First-principles data

Experiment gives BaTiO3 (P4mm) a band gap of 3.2 eV (undoped). Within PBE0, rhombohedral BaTiO3 (R3m) (-1.5% biaxial strain in the (0001) plane) is found to have a calculated bandgap energy of 4.34 eV. Experimentally, HgTe (F-43m) has a volume of 33.50 Å³/atom (diffraction). zinc-blende HgTe was studied in r2SCAN+D4, where its volume equals 35.1 Å³ per atom. Within CHGNet 0.3.0 (machine-learned potential), SMoO6 (#90) is found to have a lowest zone-centre optic mode frequency (negative when imaginary) of -550.6 cm⁻¹. ZnCNi3 (Pm-3m) was studied in GGA-PBEsol (remark: doubtful: it includes the strain energy of another functional's geometry), where its enthalpy of formation equals -0.08 eV per atom. Within LDA, a sheet of Ta2W2S4Te3Se (remark: doubtful) is found to have a vacuum work function of 5.77 eV. Within MACE-MPA-0 (machine-learned potential), Ge2BiSb3Te8 (#8) (-1.6% uniaxial deformation along [100]) is found to have a volume of 33.9 Å³ per atom. GeTiO4 (P312) (+1% biaxial strain in the (0001) plane) was studied in GGA-PBEsol, where its volume equals 21.8 Å³ per atom. Within GGA-PBEsol, Ag3RbBrICl2 (#123) is found to have a second-order elastic constant C33 of 38.73 GPa and a second-order elastic constant C44 of 3.51 GPa. InCu2LuO4 (#164) was studied in GGA-PBEsol, where its calculated bandgap energy equals 0.44 eV. Within PET-MAD-S 1.6 (machine-learned potential), ScInN2 (P4/mmm) (-1.5% uniaxial strain along [100], other dimensions held) is found to have an energy relative to the unstrained structure of 3.391 meV/atom and a uniaxial stress σ (positive in tension) of -6.127 GPa. Within GGA-PBE, Sr2AlSbO6 (Fm-3m) (at 5 GPa) (remark: doubtful) is found to have a hole effective mass m_h* harmonically averaged over directions of 0.951 m_e. Within r2SCAN+rVV10, ordered In0.2Ga0.8 (#125) (remark: doubtful: it includes the strain energy of another functional's geometry) is found to have an enthalpy of formation of 0.11 eV per atom.